DFT results

HSE gives Ga₂Al₃N₅ [I4̄m2] a calculated max. energy gap near EF of 4.253 eV and a calculated E_gap (HOMO-LUMO) of 4.253 eV. Experimentally, Ga2Al3N5 (alloy, P63mc) has a band gap of 5.0 eV (film, 10 K, band-edge photoluminescence peak). TPSSh predicts that a S substitutional on O (S_O) in sodium peroxide [P6₃/mmc] (site fraction 1/16) has a calculated max. energy gap near EF of 2.914 eV and a calculated E_gap (HOMO-LUMO) of 2.914 eV. TPSSh gives titanium trisulfide [P2₁/m] a calculated max. energy gap near EF of 0.855 eV and a calculated E_gap (HOMO-LUMO) of 0.855 eV. When it is measured, the band gap is 1.3 eV. GGA-PBEsol gives a neutral Ti vacancy (V_Ti) (site 2 of 2) in MgZrTiO₅ [Cm] (simulation box of 48 atoms) (remark: doubtful) a calculated max. energy gap near EF of 2.366 eV. rVV10 gives Sb substituting for O in AgNCO [P21/m] (1 in 8) (remark: doubtful: the cell isn't fully relaxed) a calculated max. energy gap near EF of 1.245 eV and a calculated E_gap (HOMO-LUMO) of 0.240 eV. HSE predicts that a neutral P vacancy (V_P) (site 2 of 3) in Ga₂Al₂NP₃ [P1] (simulation box of 32 atoms) (remark: doubtful: the moment doesn't fit the electron count, so bands are partly filled on this k-mesh) has a calculated max. energy gap near EF of 0.977 eV, a calculated E_gap (HOMO-LUMO) of 0.000 eV, a net spin magnetisation per cell of 0.750 Bohr magnetons and a highest spin magnetic moment among all atomic sites of 0.096 Bohr magnetons. r2SCAN+D4 gives a neutral Mg vacancy (V_Mg) (next to 1 S and 3 Te) in MgZn₃S₂Te₂ [P3m1] (simulation box of 48 atoms) (remark: doubtful) a calculated max. energy gap near EF of 0.722 eV. HSE predicts that a neutral H interstitial in Cs2LiPO4 [Cmc21] (32-atom cell) (remark: doubtful: the cell's symmetry or starting geometry may have kept it from a lower structure) has a calculated max. energy gap near EF of 5.256 eV, a calculated E_gap (HOMO-LUMO) of 0.683 eV and a highest spin magnetic moment among all atomic sites of 0.061 Bohr magnetons. HSE predicts that Na substituting for Si in Si2N2O [Cmc21] (1 in 12) has a calculated max. energy gap near EF of 3.790 eV, a calculated E_gap (HOMO-LUMO) of 1.278 eV, a net spin magnetisation per cell of 3 Bohr magnetons and a highest spin magnetic moment among all atomic sites of 0.574 Bohr magnetons. r2SCAN50 gives a neutral Ag antisite on the As site (Ag_As) (site 1 of 2) in Ba₈AgAs₅ [I4̄] (simulation box of 28 atoms) (remark: doubtful) a calculated max. energy gap near EF of 1.676 eV, a calculated E_gap (HOMO-LUMO) of 1.676 eV and a net spin magnetisation per cell of 2 Bohr magnetons. evGW0@r2SCAN gives a Hf substitutional on Ti (Hf_Ti) (site 2 of 2) in Th2S3-type titanium(III) oxide (4.17% Hf-doped) (remark: doubtful) a calculated max. energy gap near EF of 0.843 eV and a calculated E_gap (HOMO-LUMO) of 0.843 eV. In the lab, undoped Ti2O3 (α, R-3c) shows a band gap of 0.1 eV (approximate value). HSE gives a Ga substitutional on Zn (Ga_Zn) in CdHg₂ZnS₄ [I4̄2m] (site fraction 1/4) a calculated max. energy gap near EF of 1.219 eV and a calculated E_gap (HOMO-LUMO) of 0.000 eV. PBEsol+SOC predicts that a Se substitutional on As (Se_As) (site 1 of 2) in Ga₃P₂As [R3] (site fraction 1/4) has a calculated max. energy gap near EF of 0.819 eV and a calculated E_gap (HOMO-LUMO) of 0.000 eV. r²SCAN predicts that BaRhBiO6 [P312] has a calculated max. energy gap near EF of 1.146 eV and a calculated E_gap (HOMO-LUMO) of 0.075 eV. HSE03 predicts that a neutral Rh vacancy in a sheet of BiRhBr6 (32-atom cell) has a calculated max. energy gap near EF of 2.012 eV, a net spin magnetisation per cell of 3 Bohr magnetons and a highest spin magnetic moment among all atomic sites of 0.139 Bohr magnetons. GW (G₀W₀@r2SCAN) predicts that an Au substitutional on Ta (Au_Ta) in M'-yttrium tantalate [P2/c] (site fraction 1/4) has a calculated max. energy gap near EF of 3.761 eV and a calculated E_gap (HOMO-LUMO) of 3.761 eV. Experimentally, YTaO4 (P2/c) has an optical gap of 5.1 eV (at an unstated temperature, from absorption and luminescence, on a powder). r²SCAN predicts that Pb substituting for Ge in CaTiGeO5 [C2/c] (1 in 4) has a calculated max. energy gap near EF of 2.416 eV and a calculated E_gap (HOMO-LUMO) of 2.416 eV. HSE predicts that AgVF₆ [R3̄] has a calculated max. energy gap near EF of 2.197 eV and a calculated E_gap (HOMO-LUMO) of 2.197 eV. r²SCAN predicts that a Si substitutional on Al (Si_Al) (site 2 of 2) in InAl₂N₃ [R3] (site fraction 1/8) has a calculated max. energy gap near EF of 2.077 eV and a calculated E_gap (HOMO-LUMO) of 0.000 eV. GGA-PBEsol gives a neutral Zn vacancy (V_Zn) (next to 4 Se) in Zn₄Se₃Te [Amm2] (simulation box of 32 atoms) a calculated max. energy gap near EF of 1.119 eV and a calculated E_gap (HOMO-LUMO) of 0.000 eV. r2SCAN+D3(BJ) predicts that a neutral interstitial Ar atom (Arᵢ) in Y₆RuI₁₀ [P1̄] (simulation box of 34 atoms) has a calculated max. energy gap near EF of 1.428 eV and a calculated E_gap (HOMO-LUMO) of 0.224 eV. M06-2X predicts that ScAgTe2 [P2/m] has a calculated max. energy gap near EF of 3.191 eV and a calculated E_gap (HOMO-LUMO) of 3.191 eV. B1WC predicts that a neutral Cu vacancy (V_Cu) in NaCu₂H₂Se₂O₁₀ [C2/m] (simulation box of 34 atoms) has a calculated max. energy gap near EF of 2.107 eV, a calculated E_gap (HOMO-LUMO) of 0.764 eV, a net spin magnetisation per cell of 1 Bohr magnetons and a highest spin magnetic moment among all atomic sites of 0.362 Bohr magnetons. HSE predicts that In substituting for Ca in CaCl2 [P42/mnm] (1 in 8) (remark: doubtful: a hybrid seldom loses a moment, so this one has probably kept a false state from its start) has a calculated max. energy gap near EF of 3.368 eV, a calculated E_gap (HOMO-LUMO) of 0.000 eV, a net spin magnetisation per cell of 0.000 Bohr magnetons and a highest spin magnetic moment among all atomic sites of 0.000 Bohr magnetons. When undoped CaCl2 (Pnnm) is measured, the band gap is 10.5 eV (single crystal, XPS and quantum yield).